First-principles data

rocksalt ZrN, at 10 GPa by SevenNet-0 (machine-learned potential) -> volume per atom 11.9 A^3/atom [experimental value: ZrN (Fm-3m) at ambient pressure: volume 11.99 Å³/atom (diffraction)]
Sr2HgOsO6 (space group Fm-3m) by MACE-MPA-0 (machine-learned potential) -> volume per atom 14.9 A^3/atom
Ca2Cd2O3S (space group P4/mmm) by PBE -> volume per atom 16.1 A^3/atom
L10 MnPd (space group P4/mmm) by PBEsol (remark: not the ground state) -> volume per atom 14.5 A^3/atom [experimental value: volume 14.84 Å³/atom (diffraction)]
ordered PtGe$_{0.5}$Si$_{0.5}$ (space group Pmc2$_{1}$) by r2SCAN -> volume per atom 15.8 A^3/atom
ordered Ga$_{0.5}$Al$_{0.5}$ (space group C2/m), +2% biaxial strain in the (001) plane by r2SCAN -> volume per atom 16.9 A^3/atom
Cs$_{2}$LiGaH$_{4}$F$_{2}$ (space group C2/m), +2% uniaxial strain along [001] by LDA -> volume per atom 14.9 A^3/atom
W$_{5}$Mo$_{2}$ (space group Fmmm), +1.5% biaxial strain in the (100) plane by PBE -> volume per atom 16.4 A^3/atom
AlSb (space group R-3m) by PBE -> volume per atom 23.3 A^3/atom [experimental value: AlSb (F-43m): volume 28.86 Å³/atom (diffraction)]
α-Bi$_{2}$SeO$_{5}$, +1% uniaxial strain along [001] by SevenNet-l3i5+D3(BJ) (machine-learned potential) -> volume per atom 16.0 A^3/atom [experimental value: unstrained Bi2SeO5 (Aem2): volume 15.91 Å³/atom (293 K, diffraction)]
CuZn7O8 (space group Amm2) by MACE-MPA-0 (machine-learned potential) -> volume per atom 12.4 A^3/atom
t-ZrO$_{2}$, +3% biaxial strain in the (110) plane by rigid-ion Morse (force field) (remark: doubtful) -> volume per atom 11.6 A^3/atom [experimental value: unstrained ZrO2 (P42/nmc): volume 11.13 Å³/atom (diffraction)]
MoSTe (space group R3m) by PET-MAD-S 1.6+D3(BJ) (machine-learned potential) -> volume per atom 21.0 A^3/atom
ordered Hf$_{0.5}$Zr$_{0.25}$Ti$_{0.25}$Si (space group Pm), -1.5% biaxial strain in the (100) plane by PBEsol -> volume per atom 16.0 A^3/atom
ZrNbC$_{2}$ (space group R-3m) by PET-OMAD-S (machine-learned potential) -> volume per atom 11.8 A^3/atom
LiBF$_{4}$ (space group Cmcm) by PET-MAD-S 1.6 (machine-learned potential) (remark: doubtful: it relaxed to a cell whose proportions differ from the given one's by over 8%) -> volume per atom 10.2 A^3/atom [experimental value: LiBF4 (P3121): volume 12.67 Å³/atom (200 K, diffraction)]
Ga$_{5}$Al$_{2}$P$_{2}$As$_{5}$ (space group R3m), -1.5% uniaxial strain along [1-100] by PBE -> volume per atom 22.7 A^3/atom
ErNbInC (space group P63mc) by SevenNet-0 (machine-learned potential) -> volume per atom 18.3 A^3/atom
ordered K$_{0.5}$Na$_{3.5}$B$_{2}$O$_{5}$ (space group P1) by MACE-MPA-0 (machine-learned potential) -> volume per atom 12.4 A^3/atom
CsTlBrF$_{2}$ (space group Imm2) by PBEsol -> volume per atom 26.2 A^3/atom
ordered SrZr$_{0.5}$Ti$_{0.5}$O$_{3}$ (space group Amm2), at 2 GPa by PBEsol -> volume per atom 13.0 A^3/atom
Li2TiGeO5 (space group P4/nmm), at 10 GPa by rigid-ion Morse (force field) (remark: doubtful: it relaxed to a cell whose proportions differ from the given one's by over 8%) -> volume per atom 9.8 A^3/atom
ordered PbHf$_{0.5}$Ti$_{0.5}$O$_{3}$ (space group Pmm2), -1% uniaxial strain along [010] by SevenNet-l3i5 (machine-learned potential) -> volume per atom 13.9 A^3/atom
ZrSSe (space group C2) by r2SCAN -> volume per atom 25.2 A^3/atom